DFT results

crystal & space group & theory & remark & result & expt. \\
\hline
Cs1 Li1 O4 S1 & Pnma, no. 62 & vdW-DF-cx & - & lattice constant a 8.612 Å; lattice constant b 5.476 Å; lattice constant c 9.623 Å & a = 8.809, b = 5.449, c = 9.444 Å (diffraction, on the paper's own axes) \\
rutile FeF2 & P42/mnm & vdW-DF2 & - & isotropic shear modulus 30.8 GPa; isotropic Young's modulus 83.1 GPa; isotropic Poisson's ratio 0.351; elastic constant C11 111 GPa; elastic constant C12 85.6 GPa; elastic constant C13 74.5 GPa & C11 = 121.1 GPa (298 K), C12 = 92.75 GPa (298 K), C13 = 93.04 GPa (1.5 K) \\
cotunnite-type CaH2 & Pnma & r²SCANh & - & computed band gap 4.2 eV & - \\
chalcopyrite ZnSiP2 & I-42d & RPBE & - & volume 20 Å³ per atom & - \\
BaGd2ZnO5 & Pnma & DFT (PBE) & - & formation energy -2.8 eV per atom & - \\
orthorhombic EuF$_3$ & - & r²SCAN+D3 & - & lattice constant a 6.632 Å; lattice constant b 7.000 Å; lattice constant c 4.350 Å & a = 6.616, b = 7.013, c = 4.392 Å (diffraction, on the paper's own axes) \\
CdSiO3 & P21/c & vdW-DF3-opt2 & - & lattice constant a 6.989 Å; lattice constant b 7.309 Å; lattice constant c 15.114 Å; cell angle β 94.71 degrees & a = 6.946, b = 7.256, c = 15.07 Å (on the paper's own axes) \\
Pd2In3 & P-3m1 & BLYP & - & formation energy -0.4 eV per atom & formation enthalpy = -276.1 kJ/mol, or -0.5724 eV/atom (powder, 320 K, tin solution calorimetry) \\
LBO (LiB$_3$O$_5$) & - & B3LYP & - & computed band gap 8.6 eV & optical gap = 8.0 eV (single crystal, absorption edge at 155 nm) \\
B2 RuGa & - & HSE06 hybrid DFT & - & spin moment of Ru 0.22 μB & - \\
Tl2TeBr6 & P4/mnc & PBE0 & - & formation energy -0.7 eV per atom & - \\
Ag2 Cr1 O4 & Pnma, no. 62 & vdW-DF2 & - & formation energy -1.4 eV per atom & formation enthalpy = -712 kJ/mol (298 K) \\
Cl4 Te1 & C2/c, no. 15 & HSE06+D3 & - & lattice constant a 16.782 Å; lattice constant b 10.406 Å; lattice constant c 14.979 Å; cell angle β 116.83 degrees & - \\
forsterite (Mg2SiO4) & Pnma & r²SCANh & - & computed band gap 6.6 eV & band gap = 8.4 eV (forsterite, single crystal) \\
hexagonal CrSi$_2$ & - & DFT-LDA & - & volume 11 Å³ per atom & volume = 12.02 Å³/atom (diffraction) \\
C2 K2 Mg1 O6 & R-3m, no. 166 & HSEsol & - & elastic constant C33 61.3 GPa; elastic constant C44 11.7 GPa; elastic constant C66 61.6 GPa & - \\
Ca2 H2 Mg5 O24 Si8 & C2/m, no. 12 & r²SCANh & - & computed least direct gap 6.73 eV & - \\
Ge3 Ti5 & P6$_3$/mcm, no. 193 & r²SCAN+rVV10 & - & spin moment of Ti 0.00 μB & - \\
hexagonal P4O10 & R3c & PET-OMat (a learned potential that was trained on PBE), at its own relaxed structure and not DFT's & - & volume 16 Å³ per atom & volume = 14.59 Å³/atom (diffraction) \\
calomel (HgCl) & - & revPBE & it relaxed far from the starting structure & volume 43 Å³ per atom & volume = 27.35 Å³/atom (diffraction) \\
F4 Mg1 Sr1 & P2$_1$, no. 4 & PBE+D3 & - & computed least direct gap 6.83 eV & - \\
Ba2 Ge2 O8 Ti1 & Cmm2, no. 35 & r²SCAN+D3 & of the electrons alone, at long wavelengths & refractive index 1.82; birefringence 0.0342 & - \\
Mn1 Nb2 O6 & Pbcn, no. 60 & BLYP & - & computed band gap 1.6 eV & - \\
alpha-GaF$_3$ & - & optB86b-vdW & - & lattice constant a 4.903 Å; lattice constant c 13.266 Å & a = 5.012, c = 12.99 Å (293 K, diffraction) \\